Computed values

Calculations on CsRbCaCl4 in I4mm, tetragonal with AM05 yield a one-third of the trace of the high-frequency dielectric tensor of 2.507, a static refractive index n(0) averaged over directions of 1.583 and an optical birefringence (extraordinary minus ordinary) of 0.002. Calculations on Cd4Pd2GaAl in P-6m2 with optB86b-vdW yield a volume per atom of 18.5 Å3/atom. With DFT (PBEsol), we obtain for D019 Fe3Ga (-0.8% uniaxial strain along [0001]) an avg. transverse strain ε_T of 0.170 %. Calculations on Y3Au2In in P4/mmm (+2% biaxial strain in the (100) plane, other dimensions held) with PET-OMat-S (machine-learned potential) yield an elastic strain energy of 9.078 meV atom⁻¹ and a ⟨σ_∥⟩ (tension positive) of 2.847 GPa. Calculations on Cs2TeCl4IBr in I4mm, tetragonal with RS-DDH yield a calculated band gap of 3.46 eV. Calculations on SnZn4S5 in Imm2 with DD-RSH-CAM+SOC yield a calculated band gap of 1.73 eV. Calculations on BaIrNiCu in R3m (+0.8% biaxial strain in the (0001) plane) with DFT (r2SCAN) yield an out-of-plane strain ε_⊥ for the (0001) orientation of -0.291 %. Calculations on NaLi2Ac3Sb3H3 in R3, rhombohedral with MACE-MPA-0 (machine-learned potential) yield a shear modulus (VRH average) of 37.26 GPa, an aggregate Young's modulus Y (VRH) of 93.28 GPa, a highest Gamma-point phonon wavenumber of the calculated cell of 781.6 cm^-1, a ΔH_mix relative to LiAcSbH (P3m1) and NaAcSbH (P3m1) of -1.688 meV atom⁻¹, a polycrystalline Poisson's ratio ν (Hill average) of 0.252 and a polycrystalline longitudinal sound velocity of 4.031 km/s. Calculations on TiTa2W in C2 with DFT (PBEsol) yield a density ρ of 14.72 g/cm³, a nearest-neighbor distance averaged over all atoms of 2.723 Å, an average distance from W to its 8 nearest neighbors of 2.750 Å and an average distance from Ta to its 8 nearest neighbors of 2.811 Å. With TASK, we obtain for Cd4SeTe3 in P4/mmm a D(E) averaged from about 0.2 eV below to about 0.2 eV above E_F of 0.212 states/eV per atom. Calculations on theta-aluminum(III) oxide in C2/m, monoclinic with DFT (r2SCAN) yield a min. optical phonon freq. at Γ (imag. as negative) of 197.3 cm^-1, a Tr(κ_L)/3 at room temperature of 38.04 W/m-K and a directionally averaged lattice thermal conductivity at room temperature without isotope scattering of 38.10 W/m-K. In the lab, Al2O3 (R-3c) shows a thermal conductivity of 30 W/(m K) (300 K). With HSE06+D3(BJ), we obtain for Zr3S4Se2 in C2/m a calculated band gap of 1.23 eV.